{"formula": "Ag2Ga2TeSe3", "sg": "C2", "xc": "MPB, on r²SCAN with the gap of HSE06", "shortest anomalous-dispersion wavelength λ_min of a waveguide [nm]": 1126}
{"formula": "BiGa2P", "sg": "I-42d, No. 122", "xc": "r²SCANh", "total magnetic moment per atom [μ_B/atom]": 0.0}
{"formula": "TiTe", "sg": "Pnma", "xc": "r2SCAN", "bulk modulus K [GPa]": 51}
{"formula": "AgAlGeSe4", "sg": "I-4, No. 82", "xc": "r²SCANh", "static dielectric constant": 9}
{"formula": "Ag3In3Mg", "sg": "R3m, No. 160", "case": "(01-15) facet", "xc": "r2SCAN", "surface energy per unit area [J/m²]": 0.6}
{"formula": "Fe3SiZr2", "sg": "P6_3/mmc, No. 194", "case": "(11-20) facet", "xc": "r2SCAN", "work function Φ [eV]": 4.0}
{"formula": "HfN4Zr4", "sg": "I4/m, No. 87", "xc": "r2SCAN", "total magnetic moment per atom [μ_B/atom]": 0.0}
{"formula": "calcium orthovanadate", "sg": "C2/m, No. 12", "xc": "DD-RSH-CAM", "calculated band-gap energy [eV]": 6.9, "experiment": "Ca3V2O8 (R3c): optical gap 3.55 eV (powder, UV-vis diffuse reflectance onset)"}
{"formula": "Ir2SiY2", "sg": "C2/c, No. 15", "xc": "Eliashberg theory (on r²SCAN's linear response, with PBEsol's spin-orbit correction)", "linear specific heat coefficient γel (r2SCAN, incl. any SOC correction) [mJ/(mol K²)]": 12.37, "Tc (anisotropic Eliashberg, r2SCAN, any SOC correction included) [K]": 2.6, "electron-phonon coupling constant λ": 0.63, "superconducting Tc within the isotropic approximation to Eliashberg theory [K]": 2.3, "r2SCAN pairing gap variation over the Fermi surface, with spin-orbit correction if any [%]": 40, "London magnetic penetration depth of the defect-free crystal (r2SCAN plus any SOC correction) [nm]": 111}
{"formula": "CaCuGe2O6", "sg": "C2/c", "xc": "r²SCAN+U, with HSE06's ε∞", "frequency of the highest optical mode at the Γ point (LO–TO splitting included) [1/cm]": 876, "birefringence in the static limit": 0.326}
{"formula": "Ta5W2", "sg": "I4/mmm, No. 139", "case": "spin-orbit: if heavy", "xc": "the Boltzmann equation for a metal (r²SCAN, scaled by Ziman's formula, with PBEsol's spin-orbit correction)", "Ziman resistivity ρe-ph at T = 77 K (r²SCAN plus SOC correction, if any) [μΩ cm]": 2.59}
{"formula": "Ca3Ge4Rh4", "sg": "Immm, No. 71", "xc": "Meep, on r²SCAN", "wire grid polarizer contrast ratio at 365 nm [dB]": 18.0, "wire grid polarizer transmission (365 nm) [%]": 62}
{"formula": "GeI3Li", "sg": "Cmc2_1, No. 36", "xc": "HSE06+D3", "volume per atom [Å³ per atom]": 31}
{"formula": "Ba2Bi4Cd3", "sg": "Cmce, No. 64", "xc": "r²SCAN+rVV10, from the Fermi surface", "average plasma frequency ωp [eV]": 2.85}
{"formula": "rock-salt nickel oxide", "xc": "a learned potential, Reuss's bound at 300 K, on a structure that the potential relaxed and DFT didn't", "MLIP-predicted bulk modulus (Reuss average) at 300 K [GPa]": 206.2, "experiment": "bulk modulus 191 GPa"}
{"formula": "GePdSe", "sg": "P2_13, No. 198", "xc": "LDA", "total magnetic moment per atom [μ_B/atom]": 0.0}
{"formula": "LaMn2Si2", "sg": "I4/mmm, No. 139", "xc": "r2SCAN", "highest magnetic moment on any atom [Bohr magnetons]": 3.54, "magnetisation μ0M [T]": 0.00, "Fermi-level spin polarization magnitude [%]": 0.00, "lowest energy among non-FM spin configurations, referenced to FM [meV per magnetic atom]": -127, "experiment": "ordered moment 2.74 μB (for Mn, 4.2 K, neutron powder diffraction), net moment 0.688 μB/atom (give or take 0.08, the ferromagnetic component of a canted order, at 3 K, by neutron diffraction, on a powder)"}
{"formula": "Mg3FeO4", "sg": "Pm-3m", "xc": "r²SCAN+U", "volume per atom [Å³ per atom]": 10}
{"formula": "GeO9V3", "sg": "Cc, No. 9", "xc": "r²SCAN+U", "remark": "without LO-TO splitting", "ω_max(Γ) [1/cm]": 1019}
{"formula": "AlCNSi", "sg": "P3m1, No. 156", "xc": "a calculation of effective masses (r²SCAN on HSE06's structure, without spin-orbit coupling)", "DOS effective mass of electrons mde [mₑ]": 1.19, "hole density-of-states effective mass [mₑ]": 2.23, "average effective mass of holes [mₑ]": 1.07, "minimum CB to CB+1 separation ΔE_min around the CBM [eV]": 0.81, "minimum directional electron effective mass [mₑ]": 0.45, "effective electron mass mn* in the direction of largest mass [mₑ]": 0.47}
{"formula": "BiCHf2", "sg": "P6_3/mmc, No. 194", "case": "(0001) facet", "xc": "r2SCAN", "work function Φ [eV]": 4.9}
{"formula": "Mg6Pt", "sg": "Cmcm", "xc": "r2SCAN", "calculated band-gap energy [eV]": 0.0}
{"formula": "BiMg2O6V", "sg": "Cmcm, No. 63", "xc": "HSE06", "calculated smallest valence-to-conduction band separation at the same k-point [eV]": 4.68}
{"formula": "Ba2MgO3", "sg": "C2/c, No. 15", "xc": "G0W0 from r²SCAN", "p-type Fermi surface complexity factor Nv*K* from G0W0": 1.5, "single-shot GW effective mass of holes in the lightest direction [mₑ]": 2.23, "maximum directional hole effective mass (G₀W₀) [mₑ]": 7.51, "assured Fermi surface complexity factor for holes from G0W0": 1.4, "assured hole DOS mass mdh from single-shot GW [mₑ]": 3.37}